First-principles data

Q: What does HSE06 give for the (010) PdIn₂ surface (space group #70) (9.8 Å film)?
A: The calculated band gap is 0.0 eV.

Q: What does rev-vdW-DF2 give for Zn₂HgSe₃ (space group #1) (remark: doubtful)?
A: The calculated band gap is 0.3 eV.

Task: estimate the TM result for Ti₅MoN₆ (space group #139).
Answer: calculated band gap 0.0 eV

Q: What does HSE06 give for the (100) Sr₂As surface (space group #139) (11.9 Å film)?
A: The calculated band gap is 0.0 eV.

Task: estimate the PBEsol result for the (001) GeO₂ surface (space group #12) (6.0 Å film).
Answer: calculated band gap 2.8 eV
Experimentally, bulk GeO2 (rutile, P42/mnm) has a band gap of 4.68 eV (10 K, optical absorption).

Q: What does HSE06 give for a (110) slab of Ti₂MoMn₃ (about 8 Å thick, with Re for the outermost Mn)?
A: The calculated band gap is 0.0 eV.

Task: estimate the PBEsol result for Pd3Au8 (space group C2/m).
Answer: calculated band gap 0.0 eV

Q: What does HSE06 give for the (11-20) CdInPSe surface (space group #160) (6.3 Å film)?
A: The calculated band gap is 2.0 eV.

Task: estimate the HSE06 result for the (11-20) surface of Ti4InSbN2 (space group P-6m2) (6.3 Å film).
Answer: calculated band gap 0.0 eV

Q: What does PBEsol give for the (110) ZrPd₅Zn₄ surface (space group #123) (8.5 Å film)?
A: The calculated band gap is 0.0 eV.

Task: estimate the PBEsol+D3(BJ) result for the (100) surface of CaO2 (space group Pna21) (3.5 Å film).
Answer: calculated band gap 2.9 eV

Task: estimate the optPBE-vdW result for CsCo₂P₂ (space group #139).
Answer: calculated band gap 0.0 eV

Task: estimate the optB88-vdW result for CuAu₂Sn₄ (space group #2).
Answer: calculated band gap 0.0 eV

Q: What does HSE06 give for the (001) PtAg₈ surface (space group #139) (6.0 Å film)?
A: The calculated band gap is 0.0 eV.

Task: estimate the HISS result for the (100) Mg₂ZrRh surface (space group #139) (6.4 Å film).
Answer: calculated band gap 0.0 eV

Task: estimate the TM result for Ni₃Si (space group #221).
Answer: calculated band gap 0.0 eV
As measured, it has a band gap of 0 eV (metallic, no gap).

Task: estimate the HSE06 result for the (11-20) surface of TiNb2N3 (space group P-6m2) (7.3 Å film).
Answer: calculated band gap 0.0 eV

Task: estimate the SOGGA11 result for CrB₄ (space group #71).
Answer: calculated band gap 0.0 eV

Task: estimate the r2SCAN result for the (11-20) Ba₂NiCu surface (space group #160) (6.4 Å film).
Answer: calculated band gap 0.0 eV

Task: estimate the r2SCAN result for the (110) Hf₄ZrC₅ surface (space group #87) (20.7 Å film).
Answer: calculated band gap 0.0 eV

Task: estimate the BEEF-vdW result for the (001) surface of Ta3W2C5 (space group Immm) (15.5 Å film).
Answer: calculated band gap 0.0 eV

Task: estimate the r2SCAN+rVV10 result for the (11-20) CoAu₂AgIn surface (space group #156) (8.7 Å film).
Answer: calculated band gap 0.0 eV

Q: What does BLYP+D3(BJ) give for CsMgBi (space group #129)?
A: The calculated band gap is 0.7 eV.

Q: What does HSE06 give for La₃Co₂Ga₃ (space group #12)?
A: The calculated band gap is 0.0 eV.

Q: What does r2SCAN give for the (110) Pd₂ZnIn surface (space group #225) (11.1 Å film)?
A: The calculated band gap is 0.0 eV.

Task: estimate the HSE06 result for a (001) slab of Ta₁₀Nb (about 7 Å thick ({510} on the underlying cubic axes), with Ti for the outermost Ta).
Answer: calculated band gap 0.0 eV

Task: estimate the HSE06 result for the (110) surface of full-Heusler HfNi2Sn (space group Fm-3m) (6.6 Å film).
Answer: calculated band gap 0.0 eV
In the lab, bulk HfNi2Sn (Heusler, Fm-3m) shows a band gap of 0 eV (a metal, no gap).

Q: What does SOGGA give for Ti₂Ru₆B (space group #225)?
A: The calculated band gap is 0.0 eV.

Q: What does PBEsol give for the (11-20) Bi₂SbTe surface (space group #166) (9.2 Å film)?
A: The calculated band gap is 0.0 eV.

Task: estimate the r2SCAN+rVV10 result for the (110) Ti₂Ru₃Ni₂Al₃ surface (space group #12) (8.0 Å film).
Answer: calculated band gap 0.0 eV

Task: estimate the HISS result for a (010) film of La2C2O (about 9 Å thick (on the ordered crystal's own axes), with Si for the outermost C).
Answer: calculated band gap 0.0 eV

Q: What does HSE06 give for the (11-20) FeCo₆Pd surface (space group #156) (5.0 Å film)?
A: The calculated band gap is 0.0 eV.